compound; space group; system; method; calculated band gap [eV]; experiment
In2GaBSb2P2; Pmm2; -; r2SCAN-L; 0.0; -
AlAg2BTe4; I-4, No. 82; -; LDA; 1.1; -
CoIrSi4; R-3m; -; HSEsol+SOC; 0.0; -
Cu4Zn2Ge2Se5S3; P1; -; evGW0@r2SCAN; 1.1; -
BiNiIn2AgSb; C2, No. 5; -; PBEsol+DMFT; 0.0; -
SnNbHf; I4mm, No. 107; -; HSE06; 0.0; -
TiAgInSn; Pmmm; -; OFR2; 0.0; -
Ba2CaMoO6; C2/m; -; optB86b-vdW; 2.3; -
ordered Al0.5In0.5Sc; Pmmm, No. 47; lattice fixed to that of MgSc2In; HSE12s; 0.0; -
MnS (manganese sulfide); I-4m2, No. 119; -; PBEsol; 0.7; -
KLaS2 (potassium lanthanum sulfide); R-3m, No. 166; uniaxially strained by -1.5% along [1-100]; r2SCAN; 3.0; KLaS2 (R-3m): optical gap = 3.82 eV (at room temperature, from the photoluminescence excitation spectrum, on a lightly Eu-doped single crystal)
Pd2Nb; Cmcm, No. 63; lattice fixed to that of NbNi2; HSE06; 0.0; -
Ga3InTe3S; P3m1, No. 156; under an applied pressure of 1 GPa; PBEsol+D3; 0.3; -
KTlCu4Nb2S8; Pm; +2% biaxial strain in the (100) plane, other dimensions held; DD-RSH-CAM+SOC; 3.1; -
Fe9Al2Zn; P-3m1; -; PBEsol+DMFT; 0.0; -
Ag4PtPd4; I4/mmm, No. 139; -; PBEsol+DMFT; 0.0; -